{"formula": "Rh5Ti", "sg": "Cmmm", "case": "uniaxial strain ε = -1% along [001]", "xc": "WC", "DOS within ~0.2 eV of EF [states/eV per atom]": 1.090}
{"formula": "Pd3Cu2Ge", "sg": "Cmmm", "xc": "MACE-MPA-0 (machine-learned potential)", "V/N [Å3/atom]": 14.1}
{"formula": "O8SiSnZn4", "sg": "F-43m", "xc": "rigid-ion Morse (force field)", "longitudinal wave velocity of the polycrystalline aggregate [km/s]": 6.062, "vt (polycrystal) [km/s]": 2.918, "θD from the mean sound velocity [K]": 446.4}
{"formula": "Ta3N5", "sg": "Cmcm", "xc": "HLE16", "orientationally averaged electronic relative permittivity εr,∞": 11.22, "polarization-averaged long-wavelength refractive index": 3.350}
{"formula": "chalcopyrite As2CdSi", "sg": "I-42d", "case": "-1% (100) biaxial strain", "xc": "PBEsol+D3(BJ)", "theoretical minimum direct band gap [eV]": 0.598, "measured": "unstrained As2CdSi (chalcopyrite, I-42d): band gap = 1.55 eV (298 K, direct)"}
{"formula": "BeCd2MgSe2Te2", "sg": "Cmm2", "xc": "r2SCAN+D3(BJ)", "V/N [Å3/atom]": 27.5}
{"formula": "AsCdLuS", "sg": "R3m", "xc": "DFT-PBEsol", "θD from the mean sound velocity [K]": 149.8}
{"formula": "inverse spinel Mg2SnO4", "sg": "Imma", "xc": "DFT (r2SCAN)", "remark": "without LO-TO splitting", "maximum zone-center phonon frequency (no LO-TO splitting) [1/cm]": 658}
{"formula": "AgPtW", "sg": "P4/nmm", "xc": "HISS", "DOS within ~0.2 eV of EF [states/eV per atom]": 0.321}
{"formula": "AsLiN2", "sg": "I-42d", "xc": "DSH", "theoretical band gap [eV]": 5.94}
{"formula": "CsHgKSe2", "sg": "I-4m2", "xc": "PET-OMat-S+D3(BJ) (machine-learned potential)", "remark": "without LO-TO splitting", "maximum zone-center phonon frequency (no LO-TO splitting) [1/cm]": 223}
{"formula": "Ba4Ge3O10", "sg": "I4/mmm", "case": "uniaxial strain ε = +0.75% along [110]", "xc": "DFT-PBEsol", "theoretical minimum direct band gap [eV]": 0.784}
{"formula": "Ba2HN2", "sg": "C2/c", "case": "+2% (001) biaxial strain", "xc": "r2SCAN+SOC", "V/N [Å3/atom]": 21.3}
{"formula": "1T-PdSe2", "sg": "P-3m1", "case": "at 10 gigapascals", "xc": "hybrid DFT (HSE06)", "V/N [Å3/atom]": 17.7, "measured": "PdSe2 (Pbca) at ambient pressure: volume = 21.20 Å³/atom (diffraction)"}
{"formula": "C2Eu", "sg": "I4/mmm", "xc": "hybrid DFT (HSE06)", "magnetic moment [μ_B/atom]": 2.33, "measured": "C2Eu (C2/c): saturation moment per atom = 2.233 μB (ceramic, 2.5 K, vibrating sample magnetometry up to 14 T)"}
{"formula": "HgSTe4Zn4", "sg": "I-4", "xc": "LDA+U", "reciprocal of the direction-averaged inverse hole effective mass [m₀]": 0.216}